PET-OMat-S (machine-learned potential) run on lead iron zirconium oxide (PbFe₂ZrO₆) (#146) (remark: without LO-TO splitting) finished: highest phonon wavenumber at q = 0 (without LO–TO splitting) = 621 cm^-1
PET-OMat-S (machine-learned potential) run on intermetallic Ta₃Li (#223) (remark: without LO-TO splitting) finished: highest phonon wavenumber at q = 0 (without LO–TO splitting) = 446 cm^-1
GGA-PBE run on Al₂NP (#156) (remark: without LO-TO splitting) finished: highest phonon wavenumber at q = 0 (without LO–TO splitting) = 632 cm^-1
GGA-PBE run on ScPO4 (I-4), +0.8% biaxial strain in the (001) plane (remark: without LO-TO splitting) finished: highest phonon wavenumber at q = 0 (without LO–TO splitting) = 1056 cm^-1
MACE-MPA-0 (machine-learned potential) run on intermetallic ReCoCuPb (#216) (remark: without LO-TO splitting) finished: highest phonon wavenumber at q = 0 (without LO–TO splitting) = 175 cm^-1
GGA-PBE run on wurtzite ZnO (P63mc) (remark: without LO-TO splitting) finished: highest phonon wavenumber at q = 0 (without LO–TO splitting) = 509 cm^-1; vs experiment: highest zone-centre phonon = 551.7 cm⁻¹ (single crystal, 10 K, inelastic neutron scattering)
PET-OMat-S (machine-learned potential) run on Pb3C2Ge (Pm) (remark: without LO-TO splitting) finished: highest phonon wavenumber at q = 0 (without LO–TO splitting) = 465 cm^-1
SevenNet-0 (machine-learned potential) run on Ta₄O₅S₅ (#2) (remark: without LO-TO splitting) finished: highest phonon wavenumber at q = 0 (without LO–TO splitting) = 804 cm^-1
GGA-PBEsol run on Zn2SeTe (P3m1), +4.5% shear strain between [1-100] and [0001] (remark: without LO-TO splitting) finished: highest phonon wavenumber at q = 0 (without LO–TO splitting) = 212 cm^-1
CHGNet 0.3.0 (machine-learned potential) run on NiSi2 (Fm-3m) (remark: without LO-TO splitting) finished: highest phonon wavenumber at q = 0 (without LO–TO splitting) = 56 cm^-1
GGA-PBEsol run on BaSb₂O₆ (#162) (remark: without LO-TO splitting) finished: highest phonon wavenumber at q = 0 (without LO–TO splitting) = 643 cm^-1
SevenNet-l3i5 (machine-learned potential) run on PbZnSb₄O₁₂ (#162) (remark: without LO-TO splitting) finished: highest phonon wavenumber at q = 0 (without LO–TO splitting) = 643 cm^-1
GGA-PBEsol run on theta-TaN (P-6m2), -1.2% biaxial strain in the (0001) plane (remark: without LO-TO splitting) finished: highest phonon wavenumber at q = 0 (without LO–TO splitting) = 569 cm^-1
MACE-MPA-0 (machine-learned potential) run on lead zirconium niobium oxide (Pb₂ZrNbO₆) (#99) (remark: without LO-TO splitting) finished: highest phonon wavenumber at q = 0 (without LO–TO splitting) = 712 cm^-1
GGA-PBEsol run on intermetallic NbTaW₂ (#123) (remark: without LO-TO splitting) finished: highest phonon wavenumber at q = 0 (without LO–TO splitting) = 243 cm^-1
PET-OMat-S (machine-learned potential) run on tantalum hafnium tungsten carbide (TaHfWC₃) (#107) (remark: without LO-TO splitting) finished: highest phonon wavenumber at q = 0 (without LO–TO splitting) = 657 cm^-1
r²SCAN+rVV10 run on WMoS₂Se₂ (#156), biaxially strained by -2% in the (0001) plane (remark: without LO-TO splitting) finished: highest phonon wavenumber at q = 0 (without LO–TO splitting) = 451 cm^-1
BLYP run on CuBiNF (#156) (remark: without LO-TO splitting) finished: highest phonon wavenumber at q = 0 (without LO–TO splitting) = 565 cm^-1
PET-OMAD-S (machine-learned potential) run on hafnium tantalum silicide (HfTa₂Si₆) (#21) (remark: without LO-TO splitting) finished: highest phonon wavenumber at q = 0 (without LO–TO splitting) = 384 cm^-1
MACE-MPA-0 (machine-learned potential) run on RbCeOSe (#25) (remark: without LO-TO splitting) finished: highest phonon wavenumber at q = 0 (without LO–TO splitting) = 272 cm^-1
PET-OMAD-S (machine-learned potential) run on Mg₆WSeO₁₂ (#148) (remark: without LO-TO splitting) finished: highest phonon wavenumber at q = 0 (without LO–TO splitting) = 841 cm^-1
GGA-PBEsol run on elpasolite Cs₂NaYF₆ (remark: without LO-TO splitting) finished: highest phonon wavenumber at q = 0 (without LO–TO splitting) = 471 cm^-1; vs experiment: highest zone-centre phonon = 468 cm⁻¹
GGA-PBEsol run on willemite-II Si3N4 (I-43d), at 16 GPa (remark: without LO-TO splitting) finished: highest phonon wavenumber at q = 0 (without LO–TO splitting) = 986 cm^-1; vs experiment: Si3N4 (P63/m) at ambient pressure: highest zone-centre phonon = 1047 cm⁻¹ (Raman)
GGA-PBE run on β-PtO₂ (#58), biaxially strained by +2.4% in the (001) plane (remark: without LO-TO splitting) finished: highest phonon wavenumber at q = 0 (without LO–TO splitting) = 630 cm^-1; vs experiment: unstrained PtO2 (α, P-3m1): highest zone-centre phonon = 560 cm⁻¹ (Eg, highest of Raman-active modes only, Raman scattering)
MACE-MPA-0 (machine-learned potential) run on rhenium molybdenum oxide (Re₂MoO₉) (#65) (remark: without LO-TO splitting) finished: highest phonon wavenumber at q = 0 (without LO–TO splitting) = 770 cm^-1
GGA-PBE run on lead zirconium oxide (PbZrO₃) (#99), -2.25% biaxial (001) strain at constant perpendicular cell length (remark: without LO-TO splitting) finished: highest phonon wavenumber at q = 0 (without LO–TO splitting) = 578 cm^-1
PET-MAD-S 1.6 (machine-learned potential) run on C54-TiSi₂, under 3 GPa pressure (remark: without LO-TO splitting) finished: highest phonon wavenumber at q = 0 (without LO–TO splitting) = 441 cm^-1
non-SCC DFTB (tight binding) run on SiC₂ (#164), biaxially strained by +1% in the (0001) plane (remark: without LO-TO splitting) finished: highest phonon wavenumber at q = 0 (without LO–TO splitting) = 1157 cm^-1
GGA-PBEsol run on zinc-blende AlP (#216), at the lattice parameters of GaP (remark: without LO-TO splitting) finished: highest phonon wavenumber at q = 0 (without LO–TO splitting) = 444 cm^-1; vs experiment: unstrained AlP (F-43m): zone-centre TO phonon = 54.6 meV (300 K)
GGA-PBE run on bismuth tantalum oxide (BiTaO₄) (#65) (remark: without LO-TO splitting) finished: highest phonon wavenumber at q = 0 (without LO–TO splitting) = 741 cm^-1
optB88-vdW run on LiAgCl2 (R-3m), +0.8% uniaxial strain along [1-100] (remark: without LO-TO splitting) finished: highest phonon wavenumber at q = 0 (without LO–TO splitting) = 282 cm^-1
GGA-PBE run on LiBiGe2O6 (P4/mmm) (remark: without LO-TO splitting) finished: highest phonon wavenumber at q = 0 (without LO–TO splitting) = 817 cm^-1